Calculated properties

compound, symmetry, system, experiment, method, remark, result
Li3Tl, Fm-3m, at 4.5 GPa, Li3Tl (Fm-3m) at ambient pressure: a = 6.671 Å (diffraction), r2SCAN meta-GGA, -, lattice constant a 6.346 Å; density 5.853 g/cm³; mean distance to the nearest neighbour 2.748 Å; shortest distance from Tl to its first shell of neighbours 2.748 Å; longest distance from Tl to its first shell of neighbours 2.748 Å; change in volume -12.75 %
tetragonal ZnInAl, P4/nmm, -, -, GGA-PBEsol, "doubtful: the k-mesh, or the interpolation on it, may be too coarse", lattice constant a 4.052 Å; lattice constant c 6.886 Å
tetragonal AgZn2InSe4, I-42m, -3% isotropic strain within the (001) plane, -, HSE06 hybrid DFT, -, lattice constant a 5.721 Å; lattice constant c 12.20 Å; density 5.568 g/cm³; mean distance to the nearest neighbour 2.500 Å; shortest distance from Ag to its first shell of neighbours 2.618 Å; longest distance from Ag to its first shell of neighbours 2.618 Å
tetragonal MgLa2Y, P4mm, -, -, GGA-PBEsol, -, lattice constant a 3.665 Å; lattice constant c 9.141 Å; density 5.289 g/cm³; mean distance to the nearest neighbour 3.378 Å
monoclinic Bi2Sb2SSeTe4, Cm, -, -, r2SCAN+D3(BJ), -, lattice constant a 20.25 Å; lattice constant b 4.236 Å; lattice constant c 7.340 Å; density 6.822 g/cm³; mean distance to the nearest neighbour 2.907 Å; β of the conventional cell 97.21 °
orthorhombic Ga2AlN3, Cmc21, -, -, r2SCAN meta-GGA, -, lattice constant a 9.469 Å; lattice constant b 5.464 Å; lattice constant c 5.123 Å; density 5.223 g/cm³; mean distance to the nearest neighbour 1.905 Å
C15 NbCo2, Fd-3m, -, "a = 6.773 Å (C15, 298 K)", r2SCAN meta-GGA, -, lattice constant a 6.674 Å; density 9.418 g/cm³; mean distance to the nearest neighbour 2.495 Å
tetragonal SrCu2O2, I41/amd, -2% [001] uniaxial strain, "unstrained SrCu2O2 (I41/amd): a = 5.48, c = 9.82 Å, density = 5.54 g/cm³ (single crystal, X-ray density, X-ray diffraction)", r2SCAN meta-GGA, -, lattice constant a 5.517 Å; lattice constant c 9.646 Å; density 5.582 g/cm³; mean distance to the nearest neighbour 1.948 Å; shortest distance from Cu to its first shell of neighbours 1.832 Å; longest distance from Cu to its first shell of neighbours 1.832 Å
monoclinic Ag2BiAsO6, C2, +1.2% [100] uniaxial strain, -, r2SCAN meta-GGA, -, lattice constant a 5.444 Å; lattice constant b 9.100 Å; lattice constant c 6.195 Å; density 7.189 g/cm³; mean distance to the nearest neighbour 1.974 Å; shortest distance from Bi to its first shell of neighbours 2.112 Å
ZnSnS3, R-3, -, -, r2SCAN+D3(BJ), -, lattice constant a 6.359 Å; lattice constant c 18.16 Å; density 4.391 g/cm³; mean distance to the nearest neighbour 2.321 Å
orthorhombic Ca3SiO, Imma, +2% isotropic strain within the (001) plane, "Ca3SiO (Imma): a = 6.668, b = 9.43, c = 6.668 Å (single crystal, 295 K, single-crystal XRD, on the paper's own axes)", HSE06 hybrid DFT, -, lattice constant a 6.778 Å; lattice constant b 9.588 Å; lattice constant c 6.611 Å; density 2.540 g/cm³; mean distance to the nearest neighbour 2.526 Å; shortest distance from Ca to its first shell of neighbours 2.374 Å
monoclinic Mg3Nb2O8, C2/m, -, -, r2SCAN meta-GGA, -, lattice constant a 10.48 Å; lattice constant b 6.077 Å; lattice constant c 5.173 Å; density 4.194 g/cm³; mean distance to the nearest neighbour 1.908 Å; β of the conventional cell 111.6 °
post-perovskite MgGeO3, Cmcm, -0.5% biaxial strain in the (100) plane, "unstrained MgGeO3 (ilmenite, R-3): density = 4.97 g/cm³", r2SCAN meta-GGA, -, lattice constant a 2.813 Å; lattice constant b 9.295 Å; lattice constant c 6.896 Å; density 5.339 g/cm³; mean distance to the nearest neighbour 1.924 Å; shortest distance from O to its first shell of neighbours 1.889 Å
rhombohedral LaCo, R-3m, -, -, r2SCAN meta-GGA, -, lattice constant a 4.001 Å; lattice constant c 22.21 Å; density 6.401 g/cm³; mean distance to the nearest neighbour 2.627 Å
ScPd2Cu, P4/mmm, -, -, r2SCAN meta-GGA, -, lattice constant a 4.027 Å; lattice constant c 3.706 Å; density 8.878 g/cm³; mean distance to the nearest neighbour 2.736 Å
orthorhombic TiNi2, Cmcm, -1% [010] uniaxial strain, -, r2SCAN meta-GGA, -, lattice constant a 7.771 Å; lattice constant b 4.414 Å; lattice constant c 4.223 Å; density 7.577 g/cm³; mean distance to the nearest neighbour 2.434 Å; shortest distance from Ni to its first shell of neighbours 2.434 Å